First-principles data

Task: estimate the r²SCAN result for LaZn₂ in No. 74 (at 6 GPa).
Answer: volume 20 Å³ per atom
As measured, LaZn2 (Imma) at ambient pressure has a volume of 23.00 Å³/atom (diffraction).

Q: What does PET-OMat-S (machine-learned potential) give for Al₂AsSb in No. 160 (+1.5% equibiaxial strain in (0001))?
A: The volume is 27 Å³ per atom.

Task: estimate the PBEsol result for InAlO₃ in No. 12 (+3% strain applied along the [001] axis).
Answer: calculated smallest direct gap 2.513 eV

Q: What does PBE+U give for Na₄BiVO₆ in No. 15?
A: The energy of formation is -1.9 eV per atom.

Q: What does PBEsol give for Zr₃Si₃N₈ in No. 146 (-3% equibiaxial strain in (0001))?
A: The lattice constant a is 8.910 Å, the lattice constant c is 6.818 Å, the density is 4.994 g/cm³, the mean distance to the nearest neighbour is 1.801 Å, the shortest distance from Zr to its first shell of neighbours is 1.979 Å and the longest distance from Zr to its first shell of neighbours is 2.253 Å.

Q: What does B3LYP give for CdZnSeTe in No. 25?
A: The calculated smallest direct gap is 1.617 eV.

Task: estimate the PBEsol result for NaScO₂ in No. 141 (at 1.5 GPa) (remark: doubtful).
Answer: static permittivity 36

Q: What does SevenNet-l3i5 (machine-learned potential) give for PbSO₃ (lead sulfite) in No. 11?
A: The energy of formation is -1.3 eV per atom.
Experimentally, PbSO3 (phase not stated) has a formation enthalpy of -669.9 kJ/mol (298 K).

Task: estimate the PBE+U result for TaNb₂VO₁₀ in No. 6 (at 4.5 GPa).
Answer: mean electron mass 1.08 electron masses

Task: estimate the LDA result for cubic perovskite lead metastannate in No. 221.
Answer: volume 13 Å³ per atom
Experimentally, PbSnO3 (Fd-3m) has a volume of 15.39 Å³/atom (diffraction).

Q: What does r²SCAN+D4 give for LiSbO3 in R-3?
A: The calculated smallest direct gap is 4.002 eV.

Task: estimate the HSE06@PBE result for SnGeO₄ in No. 65 (+4.5% strain applied along the [100] axis).
Answer: calculated smallest direct gap 2.453 eV

Task: estimate the PET-OMat-S+D3(BJ) (machine-learned potential) result for Ga₄AlPAs₄ in No. 8 (+0.75% equibiaxial strain in (001)).
Answer: energy relative to the unstrained cell 1.075 meV/atom and mean in-plane stress, positive in tension 0.981 GPa

Q: What does r²SCAN+D3(BJ) give for MgSnSb2 in R3m (remark: doubtful)?
A: The density of states within about 0.2 eV of the Fermi level is 0.099 states/eV per atom.

Q: What does HSE06@PBE give for wurtzite zinc sulfide (-1.6% equibiaxial strain in (0001))?
A: The calculated smallest direct gap is 3.474 eV.
Measurements on unstrained ZnS (2H, P63mc) find a band gap of 3.91 eV (2 K, gap at Gamma).

Task: estimate the PBE result for half-Heusler YNiBi in No. 216.
Answer: density 8.690 g/cm³, mean distance to the nearest neighbour 2.807 Å, lattice constant a 6.483 Å and mean distance from the Ni site to its 8 nearest neighbours 2.807 Å
In experiments on it, a = 6.408 Å (powder XRD).